Computed values

1. LaOs2Al2B (#123): DFT-r2SCAN volume per atom 17 Å^3/atom
2. SrAgScSe2S (#63): DFT-r2SCAN volume per atom 23 Å^3/atom
3. K3CeSm3S8 (#166): r²SCAN+rVV10 volume per atom 28 Å^3/atom
4. ZnSbN (#8): r²SCAN+rVV10 volume per atom 23 Å^3/atom
5. ordered Ba0.75Ca0.25 (#123): DFT-r2SCAN volume per atom 60 Å^3/atom
6. CaRh6Sb4 (#187): DFT-r2SCAN volume per atom 18 Å^3/atom
7. Ga2Te2S (#9): r²SCAN+rVV10 volume per atom 29 Å^3/atom
8. Na2MoO2F4·H2O (#19): r²SCAN+rVV10 volume per atom 12 Å^3/atom [measured: volume 12.48 Å³/atom (173 K, diffraction)]
9. RbPSe2S (#71): r²SCAN+rVV10 volume per atom 29 Å^3/atom
10. Ba2HTeF (I-4m2): r²SCAN+rVV10 volume per atom 26 Å^3/atom
11. K2PaNpTe4 (#10): r²SCAN+rVV10 volume per atom 36 Å^3/atom
12. FeCu3 (#187): DFT-r2SCAN volume per atom 12 Å^3/atom
13. C14H7NaO8 (#2): r²SCAN+rVV10 volume per atom 9 Å^3/atom
14. FrLiCO3 (#14): DFT-r2SCAN volume per atom 16 Å^3/atom
15. Ag5CuF8 (#82): DFT-r2SCAN volume per atom 13 Å^3/atom
16. RbTlMgF4 (#107): DFT-r2SCAN volume per atom 16 Å^3/atom
17. La3CuAu2 (#65): DFT-r2SCAN volume per atom 26 Å^3/atom
18. Ba3Mg2Zn (#123): DFT-r2SCAN volume per atom 39 Å^3/atom
19. ScZr2Cu3 (Cmmm): DFT-r2SCAN volume per atom 17 Å^3/atom
20. RaNbO3 (#221): DFT-r2SCAN volume per atom 14 Å^3/atom
21. Ce4N2Te3 (C2/m): r²SCAN+rVV10 volume per atom 27 Å^3/atom
22. CsAgTe3 (#15): r²SCAN+rVV10 volume per atom 37 Å^3/atom
23. RuOsP4 (#10): DFT-r2SCAN volume per atom 15 Å^3/atom
24. In3AsSe3 (#8): r²SCAN+rVV10 volume per atom 29 Å^3/atom